First-principles data

At the PBE level, bismuth vanadate in P-4m2 (under 5 GPa) shows a volume per atom of 11.8 Å3/atom. As measured, BiVO4 (Pbcn) at ambient pressure has a volume of 13.46 Å³/atom (diffraction). According to PBE+D3(BJ), zirconium disulfide in P-3m1 has a volume per atom of 21.8 Å3/atom. According to PBE, hafnium tantalum aluminum carbide (HfTaAlC) in P-3m1 (-2.4% uniaxial strain parallel to [0001]) has a volume per atom of 15.4 Å3/atom. According to PBE+U, Li4SbFe3O8 in C2/m has a volume per atom of 10.0 Å3/atom. According to PBEsol, Ta3Mo5 intermetallic in Pmmm has a volume per atom of 16.0 Å3/atom. According to PBE, D019 MoRh3 in P63/mmc has a volume per atom of 14.3 Å3/atom. When it is measured, the volume is 14.02 Å³/atom (diffraction). At the LDA level, Ag2CuIn3Sn2 intermetallic in Pm shows a volume per atom of 21.0 Å3/atom. At the PBEsol level, PtPb4 intermetallic in P4/nbm (under 3 GPa) shows a volume per atom of 25.4 Å3/atom. When PtPb4 (P4/nbm) at ambient pressure is measured, the volume is 26.55 Å³/atom (diffraction).